[r²SCAN] Pt12Ni3Cu in P4/mmm, Ag substituting for Pt (site 3 of 5), 8.33% Ag: density of electronic states g(E) within roughly 0.4 eV on either side of the Fermi level = 1.007 states/eV per atom, spin polarisation near the Fermi level = -32.57 %, maximum local spin moment = 0.995 μ_B
[HSE] LaCuO₃ in P2₁/c: cell volume per atom = 15.1 Å³ per atom [experiment: LaCuO3 (P4/mmm): volume = 11.59 Å³/atom (diffraction)]
[r²SCAN+SOC] Sr2AuIn3 in Cm, (010) surface, 4.9 Å film: work function φ = 3.32 eV
[PBEsol+DMFT] stannite Cu2HgGeS4 in I-42m, Pd substituting for Cu, 1 in 8: maximum long-time d-shell magnetic moment in the paramagnetic phase = 0.021 μ_B, max. instantaneous d moment = 0.462 μ_B
[GGA-PBEsol] FeSeO₃F in P2₁/c, neutral Se vacancy, 48-atom cell (remark: not the ground state): net μ_spin per cell = 40 μ_B, maximum local spin moment = 3.908 μ_B
[HISS] PdCu4Ni2 in P-1: density of electronic states g(E) within roughly 0.4 eV on either side of the Fermi level = 0.343 states/eV per atom
[r²SCAN] Y₄IrIn in F4̄3m, Pd incorporated on the Ir sublattice, 1 in 4: substitution energy E_sub = 0.34 eV
[PBEsol+DMFT] ScNiCu in Cmcm, (100) surface, 5.9 Å film: maximum long-time d-shell magnetic moment in the paramagnetic phase = 0.025 μ_B, max. instantaneous d moment = 0.975 μ_B, quasiparticle mass enhancement 1/Z = 1.069